Calculated properties

We ran SOGGA on Sn₃Ge₂ [Imma] and found that its calculated VBM–CBM gap is 0.00 eV.
We ran HISS on Hf3SnS8 [P2/m] and found that its calculated VBM–CBM gap is 1.73 eV.
When IrRh₃ [Pmmm] is calculated with HSEsol+SOC, the calculated VBM–CBM gap is 0.00 eV.
We ran vdW-DF2 on La2PdCu [Amm2] and found that its calculated VBM–CBM gap is 0.00 eV.
When a (11-20) film of LiZrSe2 (about 11 Å thick) is calculated with HSE, the calculated VBM–CBM gap is 0.00 eV.
When the (10-10) surface of CoNiGe [P-62m] (film 5.7 angstroms in thickness) is calculated with HSE, the calculated VBM–CBM gap is 0.00 eV.
When the (001) surface of NbGe [P213] (12.7 Å film) is calculated with DFT-LDA, the calculated VBM–CBM gap is 0.00 eV.
We ran HSE on Ga4AlAsP4 [Imm2] and found that its calculated VBM–CBM gap is 2.16 eV.
We ran r2SCAN+SOC on the (100) surface of HfTaNb [I4mm] (film 5.0 angstroms in thickness) and found that its calculated VBM–CBM gap is 0.00 eV.
We ran HSE on Be2Zn4TeSe5 [Cm] and found that its calculated VBM–CBM gap is 2.25 eV.
When β-erbium disilicate is calculated with HSE, the calculated VBM–CBM gap is 6.29 eV.
When the (11-20) surface of Ca₂MgO₃ [P-3m1] (film 4.9 angstroms in thickness) is calculated with HSE, the calculated VBM–CBM gap is 2.80 eV.
We ran HSE on HfAl3 [Fmmm] and found that its calculated VBM–CBM gap is 0.00 eV. In experiments on HfAl3 (I4/mmm), the band gap is 0 eV (metallic, no gap).
We ran HSE on rutile stannic oxide and found that its calculated VBM–CBM gap is 2.90 eV. Experimentally, it has a band gap of 3.5 eV (n-type electrode).
We ran HISS+SOC on LuAu₃ [Pmmn] and found that its calculated VBM–CBM gap is 0.00 eV.
We ran HSE on Ca₄ZrPd₅ [P4/mmm] and found that its calculated VBM–CBM gap is 0.00 eV.
When the (010) surface of K2AgVS4 [Fddd] (9.6 Å film) is calculated with HISS, the calculated VBM–CBM gap is 1.93 eV.
We ran r²SCAN on Fe₃Ni [R-3m] and found that its calculated VBM–CBM gap is 0.00 eV.
We ran mBEEF on the (010) surface of Ga₆P₅Sb [Cm] (film 11.7 angstroms in thickness) and found that its calculated VBM–CBM gap is 0.89 eV.
We ran DFT-LDA on Ca₃Pd₂Au [P4/mmm] and found that its calculated VBM–CBM gap is 0.00 eV.
We ran HSEsol on the (10-10) surface of Ge₅Si [P-62m] (11.9 Å thick hydrogen-passivated film) and found that its calculated VBM–CBM gap is 1.39 eV.
When MoPd₂ [Cmcm] is calculated with GGA-PBEsol, the calculated VBM–CBM gap is 0.00 eV.
When PuB2C [R-3m] is calculated with HSE, the calculated VBM–CBM gap is 0.00 eV. Experiment gives it a band gap of 0 eV (a metal, no gap).
We ran HSE on Mg₆Rh₂Pd [P-3m1] and found that its calculated VBM–CBM gap is 0.00 eV.